trigonal In2NP (#156) by LDA (remark: without LO-TO splitting) → highest zone-center phonon 502 cm⁻¹
orthorhombic ordered Sn0.5Si0.5O2 (#20), +2% biaxial strain in the (001) plane, other dimensions held by PBEsol → calculated smallest direct gap 3.044 eV
tetragonal Y2PdInSn4 (#123) by PBEsol → density of states within about 0.2 eV of the Fermi level 0.483 states/eV per atom
monoclinic AlPO4 (#4), +1.5% biaxial strain in the (010) plane by PBE → lattice constant a 5.163 Å, lattice constant b 8.485 Å, lattice constant c 5.239 Å, density 2.027 g/cm³, mean distance to the nearest neighbour 1.573 Å, shortest distance from Al to its first shell of neighbours 1.744 Å; vs experiment: unstrained AlPO4 (phase not stated): density 2.56 g/cm³ (specific gravity)
hexagonal CsBa2PI2 (#187), on the lattice of CsBa2PBr2 by LDA → mean distance to the nearest neighbour 3.272 Å, mean distance from the I site to its 6 nearest neighbours 3.480 Å
orthorhombic MgCd2ZnS4 (#47), at 3 GPa by HSE06 → calculated band gap 1.25 eV
hexagonal MoP (#194), started as NiAs type by PW91 → density of states within about 0.4 eV of the Fermi level 0.411 states/eV per atom
SrO2 (I4/mmm) by MACE-MPA-0 (machine-learned potential) → lowest optical phonon at the zone centre (negative if imaginary) 98.51 cm⁻¹
CuPt-ordered Ga2PAs (R3m) by LDA (remark: without LO-TO splitting) → highest zone-center phonon 361 cm⁻¹
hexagonal ReB2, at 6 GPa by PBEsol → density of states within about 0.2 eV of the Fermi level 0.209 states/eV per atom
monoclinic Cu2InAlO4 (#10) by GW (G0W0@PBE) → calculated smallest direct gap 2.194 eV
B2 CsCl by AM05 → calculated smallest direct gap 5.350 eV; vs experiment: band gap 8.3 eV
MoSe2, sheet by PET-OMat-S (machine-learned potential) (remark: without LO-TO splitting) → highest zone-center phonon 346 cm⁻¹
RbCuH2O2 (C2), on the lattice of KCuH2O2 by PBEsol+D3 → calculated smallest direct gap 2.538 eV
orthorhombic HfSiCSn (#25) by rev-vdW-DF2 → density 7.670 g/cm³, mean distance to the nearest neighbour 2.176 Å, lattice constant a 3.046 Å, lattice constant b 3.221 Å, lattice constant c 7.441 Å, mean distance from the Hf site to its 6 nearest neighbours 2.954 Å
w-BN, -0.75% biaxial strain in the (0001) plane by PBE+D3(BJ) → energy relative to the unstrained cell 2.533 meV/atom, mean in-plane stress, positive in tension -8.405 GPa
cubic WRu3 (#221) by BLYP → elastic constant C44 188.8 GPa, Poisson's ratio (Hill average) 0.279, longitudinal speed of sound in a polycrystal 5.847 km/s, transverse speed of sound in a polycrystal 3.239 km/s, elastic Debye temperature 436.0 K
tetragonal YNbO4 (#115) by PBEsol (remark: doubtful) → electron effective mass 0.60 electron masses
trigonal InBNSb (#156) by rev-vdW-DF2 → formation energy 0.55 eV per atom
orthorhombic KScSTe (#25) by r2SCAN → lattice constant a 4.205 Å, lattice constant b 4.577 Å, lattice constant c 7.689 Å, density 2.734 g/cm³, mean distance to the nearest neighbour 2.713 Å
orthorhombic Ni3Cu3Sn2 (#38) by MACE-MPA-0 (machine-learned potential) → shear modulus (Hill average) 49.15 GPa, Young's modulus (Hill average) 131.0 GPa
VGeSi (Fdd2), +1.5% uniaxial strain along [100], other dimensions held by LDA → density of states within about 0.2 eV of the Fermi level 0.642 states/eV per atom
Ag3Cu3In2 (Pmm2) by PET-OMat-S (machine-learned potential) → shear modulus (Hill average) 32.87 GPa, Young's modulus (Hill average) 87.96 GPa
rhombohedral ordered InP0.2As0.8 (#160) by PET-OMAD-S (machine-learned potential) (remark: without LO-TO splitting) → highest zone-center phonon 310 cm⁻¹